First-principles data

We ran r²SCAN on Sr4Pd5P5 (Cmcm, No. 63) (remark: metallic, and in good metals electrons carry most of the heat) and found that its electronic thermal conductivity at 300 K from the Wiedemann–Franz law (PBEsol) is 18 W/m-K, its bulk/shear modulus ratio is 2.12, its speed of sound (longitudinal) is 4.94 km/s, its transverse sound velocity is 2.66 km/s, its average acoustic velocity is 2.97 km/s, its θD is 324 K and its amorphous limit of the lattice thermal conductivity is 0.77 W/m-K.
We ran r²SCAN on Zr3CuO (Cmcm, No. 63) (remark: metallic, and in good metals electrons carry most of the heat) and found that its electronic contribution to the thermal conductivity at 300 K (Wiedemann–Franz law) is 8.0 W/m-K, its bulk/shear modulus ratio is 2.17, its speed of sound (longitudinal) is 5.83 km/s, its transverse sound velocity is 3.11 km/s, its average acoustic velocity is 3.48 km/s, its θD is 407 K and its amorphous limit of the lattice thermal conductivity is 1.0 W/m-K.
We ran r²SCAN on Sc3Mg4Al (Immm) (remark: metallic, and in good metals electrons carry most of the heat) and found that its electronic contribution to the thermal conductivity at 300 K (Wiedemann–Franz law) is 26 W/m-K, its bulk/shear modulus ratio is 1.61, its speed of sound (longitudinal) is 6.30 km/s, its transverse sound velocity is 3.67 km/s, its average acoustic velocity is 4.07 km/s, its θD is 433 K and its amorphous limit of the lattice thermal conductivity is 0.97 W/m-K.
When LaZnC (C2/m, No. 12) is calculated with r²SCAN (remark: metallic, and in good metals electrons carry most of the heat), the electronic thermal conductivity at 300 K from the Wiedemann–Franz law (PBEsol) is 11 W/m-K, the bulk/shear modulus ratio is 3.90, the speed of sound (longitudinal) is 3.84 km/s, the transverse sound velocity is 1.68 km/s, the average acoustic velocity is 1.89 km/s, the θD is 207 K and the amorphous limit of the lattice thermal conductivity is 0.54 W/m-K.
When Sc2CoNiAl (Imm2) is calculated with r²SCAN (remark: metallic, and in good metals electrons carry most of the heat), the electronic contribution to the thermal conductivity at 300 K (Wiedemann–Franz law) is 30 W/m-K, the bulk/shear modulus ratio is 2.51, the speed of sound (longitudinal) is 6.13 km/s, the transverse sound velocity is 3.12 km/s, the average acoustic velocity is 3.50 km/s, the θD is 415 K and the amorphous limit of the lattice thermal conductivity is 1.1 W/m-K.
When Ti6ZnGa (Pm-3) is calculated with r²SCAN (remark: metallic, and in good metals electrons carry most of the heat), the electronic contribution to the thermal conductivity at 300 K (Wiedemann–Franz law) is 16 W/m-K, the bulk/shear modulus ratio is 1.55, the speed of sound (longitudinal) is 6.29 km/s, the transverse sound velocity is 3.70 km/s, the average acoustic velocity is 4.10 km/s, the θD is 484 K and the amorphous limit of the lattice thermal conductivity is 1.2 W/m-K.
When Sc2PS (R-3m, No. 166) is calculated with r²SCAN (remark: metallic, and in good metals electrons carry most of the heat), the electronic contribution to the thermal conductivity at 300 K (Wiedemann–Franz law) is 49 W/m-K, the bulk/shear modulus ratio is 1.43, the speed of sound (longitudinal) is 7.52 km/s, the transverse sound velocity is 4.52 km/s, the average acoustic velocity is 5.00 km/s, the θD is 565 K and the amorphous limit of the lattice thermal conductivity is 1.3 W/m-K.
We ran r²SCAN on TaH (Cccm, No. 66) (remark: metallic, and in good metals electrons carry most of the heat) and found that its electronic contribution to the thermal conductivity at 300 K (Wiedemann–Franz law) is 86 W/m-K, its bulk/shear modulus ratio is 2.81, its speed of sound (longitudinal) is 4.63 km/s, its transverse sound velocity is 2.27 km/s, its average acoustic velocity is 2.55 km/s, its θD is 350 K and its amorphous limit of the lattice thermal conductivity is 1.1 W/m-K.
When Ti3Mn2Ag (P4/mmm) is calculated with r²SCAN (remark: metallic, and in good metals electrons carry most of the heat), the electronic contribution to the thermal conductivity at 300 K (Wiedemann–Franz law) is 25 W/m-K, the bulk/shear modulus ratio is 2.59, the speed of sound (longitudinal) is 5.75 km/s, the transverse sound velocity is 2.90 km/s, the average acoustic velocity is 3.26 km/s, the θD is 398 K and the amorphous limit of the lattice thermal conductivity is 1.1 W/m-K.
We ran r²SCAN on ScCuGa5 (P4/mmm) (remark: metallic, and in good metals electrons carry most of the heat) and found that its electronic contribution to the thermal conductivity at 300 K (Wiedemann–Franz law) is 41 W/m-K, its bulk/shear modulus ratio is 2.80, its speed of sound (longitudinal) is 4.41 km/s, its transverse sound velocity is 2.17 km/s, its average acoustic velocity is 2.43 km/s, its θD is 284 K and its amorphous limit of the lattice thermal conductivity is 0.75 W/m-K.
We ran r²SCAN on MgAu5Al (P4/mmm) (remark: metallic, and in good metals electrons carry most of the heat) and found that its electronic contribution to the thermal conductivity at 300 K (Wiedemann–Franz law) is 86 W/m-K, its bulk/shear modulus ratio is 4.50, its speed of sound (longitudinal) is 3.38 km/s, its transverse sound velocity is 1.40 km/s, its average acoustic velocity is 1.59 km/s, its θD is 181 K and its amorphous limit of the lattice thermal conductivity is 0.51 W/m-K.
We ran r²SCAN on Sc3S2 (R-3m, No. 166) (remark: metallic, and in good metals electrons carry most of the heat) and found that its electronic contribution to the thermal conductivity at 300 K (Wiedemann–Franz law) is 8.3 W/m-K, its bulk/shear modulus ratio is 1.83, its speed of sound (longitudinal) is 6.73 km/s, its transverse sound velocity is 3.78 km/s, its average acoustic velocity is 4.21 km/s, its θD is 465 K and its amorphous limit of the lattice thermal conductivity is 1.1 W/m-K.
We ran r²SCAN on Heusler Co2MnSi (remark: metallic, and in good metals electrons carry most of the heat) and found that its electronic thermal conductivity at 300 K from the Wiedemann–Franz law (PBEsol) is 67 W/m-K, its bulk/shear modulus ratio is 1.84, its speed of sound (longitudinal) is 7.31 km/s, its transverse sound velocity is 4.10 km/s, its average acoustic velocity is 4.57 km/s, its θD is 613 K and its amorphous limit of the lattice thermal conductivity is 1.8 W/m-K. Experiment gives it a Debye temperature of 520 K (calorimetric, low-temperature specific heat).
When Mg6RhIn2 (P-62m, No. 189) is calculated with r²SCAN (remark: metallic, and in good metals electrons carry most of the heat), the electronic thermal conductivity at 300 K from the Wiedemann–Franz law (PBEsol) is 57 W/m-K, the bulk/shear modulus ratio is 1.73, the speed of sound (longitudinal) is 4.68 km/s, the transverse sound velocity is 2.67 km/s, the average acoustic velocity is 2.97 km/s, the θD is 322 K and the amorphous limit of the lattice thermal conductivity is 0.74 W/m-K.
When TaSb2 (C2/m) is calculated with r²SCAN (remark: metallic, and in good metals electrons carry most of the heat), the electronic thermal conductivity at 300 K from the Wiedemann–Franz law (PBEsol) is 16 W/m-K, the bulk/shear modulus ratio is 1.39, the speed of sound (longitudinal) is 4.55 km/s, the transverse sound velocity is 2.76 km/s, the average acoustic velocity is 3.05 km/s, the θD is 321 K and the amorphous limit of the lattice thermal conductivity is 0.70 W/m-K.
We ran r²SCAN on Ti4AlGeC2 (P-6m2, No. 187) (remark: metallic, and in good metals electrons carry most of the heat) and found that its electronic contribution to the thermal conductivity at 300 K (Wiedemann–Franz law) is 41 W/m-K, its bulk/shear modulus ratio is 1.29, its speed of sound (longitudinal) is 8.12 km/s, its transverse sound velocity is 5.02 km/s, its average acoustic velocity is 5.54 km/s, its θD is 691 K and its amorphous limit of the lattice thermal conductivity is 1.8 W/m-K.